- Ag3C3N3TeS2 in Cm: HSE06 density 3.199 g/cm³, mean distance to the nearest neighbour 1.587 Å, lattice constant a 7.760 Å, lattice constant b 13.52 Å, lattice constant c 6.417 Å, β of the conventional cell 113.7 °
- Cs5CuSb2 in #166: EV93 mean electron effective mass 0.52 electron masses
- Ga2InSi in #47: r2SCAN Drude plasma energy (mean over directions) 9.487 eV, resistivity times mean free path, ρλ (mean over directions) 7.665 10⁻¹⁶ Ω m²
- CdO in Fm-3m, +1.6% biaxial strain in the (001) plane: HISS (remark: doubtful) computed band gap 1.73 eV [observed: unstrained CdO (rocksalt, Fm-3m): band gap 0.84 eV (300 K, indirect)]
- CuNb2Ru in #123: r2SCAN (remark: without LO-TO splitting) highest zone-center phonon frequency 259 cm⁻¹
- AlBN2 in #6, +1.5% biaxial strain in the (100) plane: r²SCAN+rVV10 longest distance from N to its first shell of neighbours 1.628 Å, strain normal to the (100) plane -0.687 %
- Ag2Br6CaPb in #146, on the lattice of Na2CaPbBr6: TASK computed band gap 4.21 eV
- Ba in Im-3m, -1.5% biaxial strain in the (001) plane: r2SCAN volume 64.1 Å³ per atom [observed: unstrained Ba (Im-3m): volume 63.44 Å³/atom (300 K, diffraction)]
- Ag2Al in #63: PBEsol volume 16.1 Å³ per atom
- AlGa5Te6 in #8: r²SCAN+rVV10 (remark: doubtful: it includes the strain energy of another functional's geometry) energy of mixing from GaTe and AlTe in the C2/m structure -3.510 meV/atom
- BiCsK2 in #71: r²SCAN+rVV10 (remark: doubtful: it includes the strain energy of another functional's geometry) formation energy -0.55 eV per atom
- AlAs2Ga2InN2 in #6, at 6 GPa: HISS density of states within about 0.2 eV of the Fermi level 0.058 states/eV per atom
- Cd2MgSe3 in #36: PBEsol density 4.901 g/cm³, mean distance to the nearest neighbour 2.590 Å, lattice constant a 12.80 Å, lattice constant b 7.392 Å, lattice constant c 6.960 Å, mean distance from Cd to its 4 nearest neighbours 2.634 Å
- tin monophosphide (SnP) in #160: LDA computed band gap 0.00 eV
- BrCaNSr in #166: HSE06 computed band gap 3.26 eV
- Cl2SiSr3 in #71: PBEsol (remark: doubtful: it relaxed to a cell whose proportions differ from the given one's by over 8%) computed band gap 0.00 eV